Calculations on ScPt5Sb (P4/mmm) (at 3 GPa) with SCAN+rVV10 yield an electronic density of states near the Fermi level (within about 0.2 eV) of 0.179 states/eV per atom. Calculations on NiSe2 (P63/mmc) with optB86b-vdW (remark: doubtful: it includes the strain energy of another functional's geometry) yield an E<sub>form</sub> of -0.13 eV/atom. When NiSe2 (Pa-3) is measured, the formation enthalpy is -109 kJ/mol (give or take 0.044, at 298 K). With PET-OMAD-S (machine-learned potential), we obtain for Pb<sub>2</sub>Ge<sub>3</sub>HgTe<sub>6</sub> (C2/m, No. 12) a Hill-averaged shear modulus G<sub>H</sub> of 21.42 GPa, a Hill-averaged Young's modulus of 55.93 GPa, an isotropic Poisson ratio (VRH) of 0.306, a longitudinal wave velocity of the polycrystalline aggregate of 3.135 km s⁻¹, a transverse sound velocity v<sub>t</sub> of the polycrystalline aggregate of 1.659 km s⁻¹ and a Debye temperature (elastic) of 180.9 K. With HSE06, we obtain for BaSeP<sub>2</sub>O<sub>8</sub> (C2/m, No. 12) (-3% biaxial strain in the (001) plane) a calculated lowest direct bandgap of 4.264 eV, an energy difference ΔE with respect to the unstrained lattice of 13.75 meV per atom and a mean in-plane stress (negative in compression) of -5.016 GPa.